GAM predicts that Sc<sub>4</sub>Ru<sub>3</sub>Pd (I4<sub>1</sub>/amd, No. 141) has a D(E) averaged from about 0.4 eV below to about 0.4 eV above E<sub>F</sub> of 0.680 states/eV per atom.

optB88-vdW predicts that Ru<sub>4</sub>CoAu<sub>4</sub> (I4/mmm, No. 139) (-3.6% biaxial strain in the (100) plane) has a calculated electronic band gap of 0.00 eV.

evGW0@PBEsol predicts that Ca<sub>2</sub>HfTiO<sub>6</sub> (I4/m, No. 87) has a calculated electronic band gap of 5.37 eV.

CHGNet 0.3.0 (machine-learned potential) predicts that rock-salt ZrN (Fm-3m) has a K<sub>0</sub> of 220 GPa. In experiments on ZrN (Fm-3m), the bulk modulus is 216 GPa (single crystal, from measured single-crystal elastic constants).

rev-vdW-DF2 gives WSSe (Pm, No. 6) (+0.75% uniaxial strain along [001]) a harmonic average of the effective mass of holes over crystal directions of 0.823 m0, an E<sub>strained</sub> − E<sub>unstrained</sub> of 0.090 meV/atom and a σ (uniaxial, tension positive) of 0.344 GPa.

MACE-MPA-0 (machine-learned potential) gives PdCo2Si4 (R-3m) a Hill shear modulus of 54.52 GPa, a VRH-averaged elastic modulus E of 145.9 GPa, a stiffness matrix element C11 of 194.5 GPa, a stiffness matrix element C12 of 130.9 GPa, a stiffness matrix element C13 of 96.43 GPa and a stiffness matrix element C33 of 334.0 GPa.

r2SCAN+rVV10 predicts that Ac2SeTeF2 (P-3m1) has a cell volume per atom of 24.6 Å³ per atom.

r²SCAN predicts that Eu2MgZnAl6 (C222) (+1.5% biaxial strain in the (100) plane) has a total magnetic moment per atom of 1.41 μB/atom.

GGA-PBEsol gives InGaCrAlO<sub>6</sub> (R3, No. 146) (spins parallel) a length of lattice vector a of 5.076 Å, a cell parameter along the c axis of 13.42 Å, a density ρ of 5.981 g/cm3 and a mean NN distance of 1.940 Å.

GGA-PBEsol gives YCuSTe (P2<sub>1</sub>/c, No. 14) a calculated electronic band gap of 0.48 eV.

LAK gives Ga<sub>4</sub>N<sub>3</sub>P (Cm, No. 8) (remark: doubtful: it includes the strain energy of another functional's geometry) a ΔH<sub>f</sub> of -0.43 eV/atom.

HSE06+D3(BJ) predicts that C<sub>12</sub>H<sub>10</sub>Cl<sub>2</sub>HgN<sub>2</sub>O<sub>4</sub> (P-1, No. 2) (at 0.5 GPa) (remark: doubtful) has a harmonic average of the effective mass of holes over crystal directions of 1.760 m0.

rVV10 predicts that Nb<sub>8</sub>Rh (I4/mmm, No. 139) has a D(E) averaged from about 0.2 eV below to about 0.2 eV above E<sub>F</sub> of 0.926 states/eV per atom.

r²SCAN predicts that A-type Y<sub>2</sub>O<sub>3</sub> (P-3m1, No. 164) (-2.4% uniaxial strain along [1-100]) has a cell volume per atom of 13.5 Å³ per atom. As measured, unstrained Y2O3 (Ia-3) has a volume of 14.87 Å³/atom (diffraction).

HSE gives AgInGa5 (P4/mmm) a D(E) averaged from about 0.2 eV below to about 0.2 eV above E<sub>F</sub> of 0.254 states/eV per atom.

r2SCAN0 predicts that Ga6P2AsSb3 (P3m1) (remark: doubtful) has a calculated lowest direct band-gap energy E<sub>dir</sub> of 0.627 eV.

GGA-PBEsol predicts that Hf3Si2 (P4/mbm) has a cell volume per atom of 17.6 Å³ per atom.

optB86b-vdW gives FeNi<sub>2</sub>S<sub>4</sub> (Fd-3m, No. 227) (on the lattice of FeCr2S4) (remark: doubtful) a total magnetic moment per atom of 0.23 μB/atom.

PET-MAD-S 1.6 (machine-learned potential) gives HfTi<sub>4</sub>N (C2/c, No. 15) a Hill shear modulus of 63.85 GPa, a VRH-averaged elastic modulus E of 164.1 GPa, a Poisson's ratio from the Hill-averaged bulk and shear moduli of 0.285, a polycrystalline longitudinal elastic wave velocity v<sub>l</sub> of 5.640 km/s, a S-wave velocity of the polycrystalline material of 3.091 km/s and a Debye temperature from elastic constants of 408.0 K.

SevenNet-l3i5 (machine-learned potential) gives Li<sub>2</sub>AuSb (F-43m, No. 216) (+1.5% uniaxial strain along [110]) a cell volume per atom of 18.2 Å³ per atom. Measurements on unstrained Li2AuSb (F-43m) find a volume of 16.71 Å³/atom (diffraction).

r²SCAN predicts that Sc3Zn4Si4 (Immm) has a length of lattice vector a of 3.969 Å, a b of 6.547 Å, a cell parameter along the c axis of 13.77 Å, a density ρ of 4.720 g/cm3, a mean NN distance of 2.530 Å and a shortest Zn–X distance (X in the first shell) of 2.381 Å.

rMS-RPBEl gives AuSO<sub>4</sub> (I-4, No. 82) (remark: doubtful: it relaxed to a cell whose proportions differ from the given one's by over 8%) a cell volume per atom of 15.1 Å³ per atom. Measurements on AuSO4 (Pbca) find a volume of 14.71 Å³/atom (diffraction).

HSE gives Mg<sub>3</sub>CuO<sub>4</sub> (Cmmm, No. 65) (remark: doubtful) a calculated electronic band gap of 2.45 eV.

rMS-RPBEl predicts that ZnAuSb (P63mc) has a D(E) averaged from about 0.2 eV below to about 0.2 eV above E<sub>F</sub> of 0.377 states/eV per atom.